Task: estimate the revTPSS result for Zr4GeSi7 in C2.
Answer: electronic DOS in a window of about ±0.4 eV centered on the Fermi energy 0.328 states/eV per atom

Task: estimate the GGA-PBE result for HgGa2S4 in P-42m.
Answer: shear modulus (VRH average) 22.03 GPa, Young's modulus (Voigt–Reuss–Hill average) 56.38 GPa, second-order elastic constant C11 64.95 GPa, second-order elastic constant C12 44.52 GPa and second-order elastic constant C13 28.07 GPa

Q: What does GGA-PBEsol give for AsInPSb in Pmm2, #25 ((010)-plane biaxial strain: -0.75%) (remark: doubtful)?
A: The mean magnitude of the group velocity on the Fermi surface is 6.529 10⁵ m/s.

Q: What does GGA-PBEsol give for cubic BaO3Zr in Pm-3m, #221 (at p = 4 GPa)?
A: The bulk elastic modulus is 181 GPa.

Q: What does GFN1-xTB (tight binding) give for ordered Sn0.125Si0.875C in Pm, #6?
A: The hole effective mass (harmonic mean over directions) is 1.123 m₀, the shear modulus (VRH average) is 125.2 GPa, the Young's modulus (Voigt–Reuss–Hill average) is 310.1 GPa, the Poisson's ratio νH in the Hill approximation is 0.239 and the empirically predicted hardness HV is 18.90 GPa.

Q: What does GGA-PBE give for Al2BaO6Ti in R32, #155?
A: The calculated density is 4.973 g/cm3, the mean nearest-neighbour (NN) spacing is 1.932 Å, the cell length a is 5.346 Å, the cell length c is 13.56 Å and the avg. NN distance at the Ti site (3 neighbors) is 1.901 Å.

Q: What does CHGNet 0.3.0 (machine-learned potential) give for cubic GaS8V4 (uniaxially strained by +2.4% along [001])?
A: The atomic volume is 17.7 A^3/atom.
Experiment gives unstrained GaS8V4 (F-43m) a volume of 17.34 Å³/atom (diffraction).

Task: estimate the GGA-PBEsol result for ordered MoS1.5Te0.5 in P3m1, #156 (uniaxially strained by +1% along [11-20]) (remark: doubtful: the gap is so narrow that the bands may be crossed or inverted).
Answer: computed minimum vertical band gap 0.732 eV

Q: What does PW91 give for B1 CSi (remark: without LO-TO splitting)?
A: The highest Γ-point phonon frequency is 401 1/cm.
When CSi (3-layer polytype, F-43m) is measured, the highest zone-centre phonon is 795 cm⁻¹ (Raman).

Task: estimate the DFT-LDA result for ordered Sn0.5Si0.5O2 in Cmmm, #65 (remark: without LO-TO splitting).
Answer: highest Γ-point phonon frequency 847 1/cm

Q: What does GGA-PBE give for calcite-type BGaO3 in R-3c, #167 (remark: without LO-TO splitting)?
A: The highest Γ-point phonon frequency is 1205 1/cm.

Q: What does PET-OMat-S (machine-learned potential) give for cristobalite-type BO4P in I-4, #82 ((001)-plane biaxial strain: -2%)?
A: The strain energy is 2.532 meV per atom and the mean biaxial stress (tension positive) is -1.855 GPa.

Q: What does DFT-LDA give for Al2FeLa3O9 in P4/mmm, #123 (remark: doubtful: it includes the strain energy of another functional's geometry)?
A: The E_f is -3.44 eV per atom.

Task: estimate the r²SCAN result for As2Hg3 in Pn-3m, #224.
Answer: computed E_gap 0.00 eV

Task: estimate the GGA-PBE result for FeNi7Pt6 in P4/mmm, #123.
Answer: electronic DOS in a window of about ±0.4 eV centered on the Fermi energy 1.369 states/eV per atom, degree of spin polarisation around EF -4.84 % and maximum local spin moment 2.896 μB

Task: estimate the SCAN result for Pt2Pd2GeSi3 in Pm.
Answer: electronic DOS in a window of about ±0.2 eV centered on the Fermi energy 0.242 states/eV per atom

Task: estimate the SevenNet-l3i5 (machine-learned potential) result for BeHg2SeTe2 in I-4m2, #119.
Answer: bulk elastic modulus 45 GPa

Task: estimate the AM05 result for Cr3N7Zr4 in C2/m, #12 (remark: doubtful: it includes the strain energy of another functional's geometry).
Answer: E_f -1.17 eV per atom

Task: estimate the DFT-LDA result for K2NbS6Ta in P4/mmm, #123.
Answer: atomic volume 21.8 A^3/atom

Task: estimate the GGA-PBE result for tetragonal O3PbTi.
Answer: atomic volume 14.0 A^3/atom
Measurements on it find a volume of 12.68 Å³/atom (298 K, diffraction).

Q: What does GGA-PBEsol give for hexagonal CdTe (-3% biaxial strain parallel to (0001), zero out-of-plane strain)?
A: The electron band mass is 0.07 m₀.
In the lab, unstrained CdTe (zincblende, F-43m) shows an electron mass of 0.1 m_e (300 K).

Task: estimate the CHGNet 0.3.0 (machine-learned potential) result for AgCd in P-6m2, #187.
Answer: bulk elastic modulus 57 GPa

Q: What does MACE-MPA-0 (machine-learned potential) give for CdFe2O4 in I41/amd, #141 (remark: doubtful)?
A: The frequency of the lowest Γ-point optical mode (negative values denote imaginary frequencies) is 115.6 1/cm.

Task: estimate the GGA-PBE result for K4Mn2Pt7 in C2/m, #12.
Answer: maximum local spin moment 3.280 μB